Simulation summary

1. Co3 Ga1 Mg2, (10-10) slab, thickness ≈ 8 Å, indices referred to the ordered cell, Ru substituted for the outermost Co: DFT (PBEsol) computed band gap 0.00 eV
2. Ag1 O4 V1 Zn1, (100) slab, film thickness ~8 Å: HISS electron affinity χ 4.19 eV
3. cubic Co1 Ge2 (Fm-3m, no. 225): SOGGA11 mean atomic volume 15.5 Å³/atom
4. monoclinic Al1 Au1 S2 (P2/c, no. 13): HISS computed smallest direct gap 2.527 eV
5. hexagonal Ge1 Ir1 Ti1 (P-62c, no. 190): optB86b-vdW D(E) averaged from about 0.4 eV below to about 0.4 eV above E_F 0.464 states/eV per atom
6. trigonal Pt3 Se8 Ta1 (P-3m1, no. 164), neutral selenium vacancy (VSe) (site 4 of 4), 36-atom supercell, elemental reference states: r2SCAN+D3(BJ) formation energy E_f 1.88 eV
7. orthorhombic Gd2 S5 Sn1 (Pbam, no. 55): PBEsol+SOC (remark: doubtful) maximum local spin moment 6.727 μB, magnitude of the largest atomic orbital magnetic moment 0.038 μB
8. tetragonal Co3 Mn4 Rh1 (I4/mmm, no. 139): DFT (PBEsol) D(E) averaged from about 0.4 eV below to about 0.4 eV above E_F 0.838 states/eV per atom, near-E_F spin polarization 70.36 %, maximum local spin moment 2.809 μB
9. orthorhombic Ni1 Si1 (Pmmn, no. 59), magnesium substituting for nickel (MgNi), on 1 of 16 sublattice sites: DFT-LDA D(E) averaged from about 0.4 eV below to about 0.4 eV above E_F 0.348 states/eV per atom
10. trigonal Bi2 Br9 Cs3 (P-3m1, no. 164): WC computed maximum gap around the Fermi energy 2.432 eV, computed electronic gap between occupied and empty levels 2.432 eV [experimental value: optical gap 2.84 eV (spectroscopic ellipsometry)]
11. Hf1 Mg2 Zn3, (101) slab, thickness ≈ 12 Å, indexed as {310} in the underlying cubic cell: HSE12+SOC D(E) averaged from about 0.2 eV below to about 0.2 eV above E_F 0.391 states/eV per atom
12. orthorhombic Bi1 Ga1 O4(100) (Cmmm, no. 65), 9.9 Å thin film: PBEsol+D3 electron work function 7.04 eV